Computed values

| Crystal | Space group | System | Functional | Remark | Result | experiment |
|---|---|---|---|---|---|---|
| IrTiSr | #129 | - | SCAN+rVV10 | - | electronic DOS in a window of about ±0.2 eV centered on the Fermi energy 1.039 states/eV per atom | - |
| V<sub>2</sub>Ta<sub>2</sub>C<sub>3</sub>(001) slab | #12 | 14.9 Å film | r2SCAN meta-GGA | - | ⟨d<sub>NN</sub>⟩ 2.035 Å; film thickness measured between the outermost atomic centers 13.26 Å; closest atom–atom distance 1.907 Å | - |
| Mg5LaAg4 | P4/mmm | neutral Ag-on-Mg antisite (site 2 of 3), 40-atom cell, from the pure elements | DFT-LDA | doubtful: it includes the strain energy of another functional's geometry | defect formation enthalpy ΔH<sub>f</sub> 0.3 eV | - |
| NbRbS<sub>3</sub> | #36 | - | DFT (PBEsol) | without LO-TO splitting | maximum zone-center phonon frequency (no LO-TO splitting) 445 cm-1 | - |
| TaLaCa<sub>2</sub>N<sub>4</sub> | #31 | point defect Ca<sub>Ta</sub><sup>0</sup>, 32-atom cell | HSE06 hybrid DFT | - | calculated largest gap near E<sub>F</sub> 2.043 eV; calculated ε(lowest unoccupied) − ε(highest occupied) 0.481 eV; net spin magnetisation per cell 3 μ_B; largest on-site spin moment 0.702 μ_B | - |
| LuLi<sub>2</sub>KSb<sub>2</sub> | #164 | point defect Na<sub>Li</sub>, 1 in 18 | r2SCAN+D3(BJ)-ATM+SOC | - | energy of substitution 0.5 eV | - |
| NiInGe(110) slab | #216 | 8.4 Å film | HSE06 hybrid DFT | - | electronic DOS in a window of about ±0.2 eV centered on the Fermi energy 0.462 states/eV per atom | - |
| MoNbS<sub>2</sub>Se<sub>2</sub> | #44 | point defect Vac<sub>Nb</sub><sup>0</sup> (next to 4 S and 2 Se), 24-atom cell | SG4 | - | electronic DOS in a window of about ±0.4 eV centered on the Fermi energy 0.287 states/eV per atom | - |
| Si<sub>5</sub>C<sub>3</sub>Sn<sub>2</sub> | #8 | - | MACE-MPA-0 (machine-learned potential) | - | bulk modulus 108 GPa | - |
| L12 Fe<sub>3</sub>Ge | - | point defect Cd<sub>Ge</sub>, 1 in 8 | DFT-LDA | - | electronic DOS in a window of about ±0.4 eV centered on the Fermi energy 0.986 states/eV per atom; spin polarization near the Fermi level -48.18 %; net spin magnetisation per cell 51.01 μ_B; largest on-site spin moment 2.143 μ_B | - |
| GaSc<sub>5</sub>Y<sub>2</sub>N<sub>8</sub> | #21 | point defect N<sub>i</sub><sup>0</sup>, 32-atom cell | DFT (PBEsol) | - | net spin magnetisation per cell 0.995 μ_B | - |
| Mo<sub>2</sub>Ta<sub>2</sub>SSe<sub>7</sub> | #6 | point defect I<sub>Se</sub> (site 4 of 7), 1 in 14 | PET-MAD-S 1.6 (machine-learned potential) | doubtful: it includes the strain energy of another functional's geometry | energy of substitution 0.5 eV | - |
| MoV<sub>2</sub>Ti(110) slab | #216 | 6.5 Å film | DFT-LDA | - | workfunction 5.0 eV | - |
| Ag<sub>4</sub>SrBa<sub>3</sub>As<sub>2</sub>Sb<sub>2</sub> | #8 | - | r2SCAN meta-GGA | - | electronic DOS in a window of about ±0.4 eV centered on the Fermi energy 0.058 states/eV per atom; mixing energy relative to Ba<sub>2</sub>Ag<sub>2</sub>AsSb and Sr<sub>2</sub>Ag<sub>2</sub>AsSb in the P-6m2 structure 3.861 meV per atom | - |
| Ti3RuPd4 | P4/mmm | neutral Ti-on-Ru antisite, 32-atom cell | SOGGA | - | electronic DOS in a window of about ±0.4 eV centered on the Fermi energy 0.723 states/eV per atom | - |
| HfNb7Al2C6 | P3m1 | - | r2SCAN+rVV10 | - | electronic DOS in a window of about ±0.4 eV centered on the Fermi energy 0.235 states/eV per atom | - |
| MnRhNiAl | F-43m | (110) surface, 6.2 Å film | TM | - | workfunction 4.7 eV | - |
| InCuY | #189 | - | r2SCAN+D3(BJ)-ATM | - | formation energy -0.5 eV/atom | - |
| In<sub>5</sub>Ti<sub>2</sub> | #127 | point defect Mg<sub>In</sub> (site 2 of 2), 1 in 20 | r2SCAN meta-GGA | - | electronic DOS in a window of about ±0.4 eV centered on the Fermi energy 0.660 states/eV per atom | - |
| GaInHf<sub>6</sub>N | #156 | - | r2SCAN+D3(BJ) | - | formation energy -0.6 eV/atom | - |
| BaAs<sub>2</sub>Te<sub>2</sub>Se<sub>6</sub>(110) slab | #2 | 13.0 Å film | HSEsol | - | calculated band-gap energy 1.5 eV | - |
| PbCd2SeTe2 | Cm | (010) surface, 9.0 Å film | DFT-LDA | - | electron affinity (EA) 3.9 eV | - |
| TaSe2 | P-6m2 | sheet, 3 layers | rev-vdW-DF2 | doubtful: the cells may differ in a second way, such as a distortion that only some of them made, so their differences needn't come from the stated change | workfunction 5.7 eV | TaSe2 (P63/mmc): work function 5.5 eV (film, 4 layers, in-situ ultraviolet photoemission) |
| rhombohedral aluminum carbide | #166 | point defect Sb<sub>C</sub> (5-fold site), 1 in 27 | r2SCAN+rVV10 | - | energy of substitution 6.5 eV | - |